First-principles data

LAK gives Bi$_2$S$_2$BrCl in Pmn2$_1$, No. 31 (remark: doubtful: it includes the strain energy of another functional's geometry) a ΔH$_f$ of -0.76 eV/atom. PBE+D3(BJ) predicts that an isolated sheet of ordered SnS$_{0.75}$Se$_{1.25}$ in Pm, No. 6 (1 monolayer) (remark: doubtful) has a CBM effective mass of 0.35 mₑ. GGA-PBE predicts that ordered In$_{0.5}$Ga$_{0.5}$P in P3m1, No. 156 has a ΔH$_f$ of -0.29 eV/atom. HSE06@PBE predicts that post-perovskite PtCaO$_3$ has a computed width of the largest electronic gap close to E$_F$ of 2.919 eV and a computed energy separation between the highest filled and lowest empty states of 2.919 eV. r²SCAN predicts that a (0001) slab of quartz-type germania (slab thickness = 11.4 Å) has an E$_{vac}$ − E$_{CBM}$ of 4.33 eV. PBEsol+U gives a (100) slab of ZnMnF$_2$Cl$_2$ in Cmmm, No. 65 (slab thickness = 13.6 Å) a max. atomic spin moment m$_s$ of 4.598 μ_B. r²SCAN predicts that a C substitutional on N ($\mathrm{C_{N}}$) (next to 3 Cr and 3 W) in CrWVN$_3$ in P3m1, No. 156 (doped with 8.33% carbon) has a lattice parameter a of 2.792 Å, a lattice constant c of 8.038 Å, an average of the 6 shortest interatomic distances from the doping site of 2.102 Å and a relative change in mean atomic volume of 0.114 %. r²SCAN+D3(BJ) predicts that a sheet of As2Te3 in C2/m (2 layers) has a CBM effective mass of 0.08 mₑ. HSE predicts that GeTiO3 in R-3 has a computed minimum direct band gap of 2.347 eV. HSEsol gives a (100) slab of ordered PbS$_{0.5}$Se$_{0.5}$ in Pmn2$_1$, No. 31 (slab thickness = 6.4 Å) a computed bandgap energy of 0.92 eV. As measured, bulk PbS0.5Se0.5 (alloy, Fm-3m) has a band gap of 0.33 eV (300 K). PET-OMAD-S (machine-learned potential) predicts that L10 AuPd has a K$_0$ of 177 GPa. revPBE gives InMg$_5$ in P$\bar{6}$2m, No. 189 (remark: doubtful) a D(E) averaged from about 0.2 eV below to about 0.2 eV above E$_F$ of 0.418 states/eV per atom. r²SCAN gives RhRu in P4/mmm, No. 123 a Debye temperature derived from elastic moduli of 547.2 K. GGA-PBEsol predicts that B2 nickel monoaluminide has a D(E) averaged from about 0.4 eV below to about 0.4 eV above E$_F$ of 0.443 states/eV per atom. GGA-PBEsol gives an Al substitutional on Ge ($\mathrm{Al_{Ge}}$) (4-fold site) in SnGe$_2$N$_4$ in R3m, No. 160 (1 out of 8) a lattice parameter a of 6.012 Å, a lattice constant c of 14.85 Å, an average of the 4 shortest interatomic distances from the doping site of 1.967 Å and a relative change in mean atomic volume of 0.022 %. GGA-PBE gives BeNi3Al2 in Cmmm a ΔH$_f$ of -0.55 eV/atom. GGA-PBEsol gives Mg$_7$CaO$_2$F$_{12}$ in Pm, No. 6 a mean nearest-neighbour (NN) distance of magnesium for a coordination number of 7 of 2.138 Å and a mean nearest-neighbour (NN) distance of calcium for a coordination number of 7 of 2.295 Å. MACE-MPA-0 (machine-learned potential) gives ordered GaAs$_{0.8}$Sb$_{0.2}$ in R3m, No. 160 an elastic stiffness coefficient c$_{44}$ of 25.23 GPa, a Poisson's ratio from the Hill-averaged bulk and shear moduli of 0.283, a Vickers hardness H$_V$ from an empirical formula of 4.282 GPa, an aggregate compressional wave velocity V$_P$ of 4.269 km/s, a S-wave velocity of the polycrystalline material of 2.347 km/s and a Debye temperature derived from elastic moduli of 266.9 K. PBE+D4 predicts that Cl substituting for Se in Se in P3121 (3.7% Cl) (remark: doubtful) has a total magnetic moment per cell of 0.035 μ_B and a max. atomic spin moment m$_s$ of 0.006 μ_B. GGA-PBE predicts that an isolated sheet of ordered Hf$_{0.5}$Zr$_{0.5}$Se$_3$ (remark: doubtful) has an ionization energy of 5.32 eV. PET-OMAD-S (machine-learned potential) gives Ag4Cu3Al in Pmm2 a K$_0$ of 125 GPa. GGA-PBE predicts that ordered BeSe$_{0.5}$S$_{0.5}$ in P$\bar{4}$m2, No. 115 has a mean atomic volume of 15.9 Å³ per atom. DFT-LDA predicts that BiSnSbTe$_4$ in R3m, No. 160 has a mean atomic volume of 31.8 Å³ per atom. PBE+U predicts that the (100) surface of MgZnF4 in Cmmm (12.9 Å film) (remark: doubtful: it includes the strain energy of another functional's geometry) has a surface energy σ of 0.45 J/m2.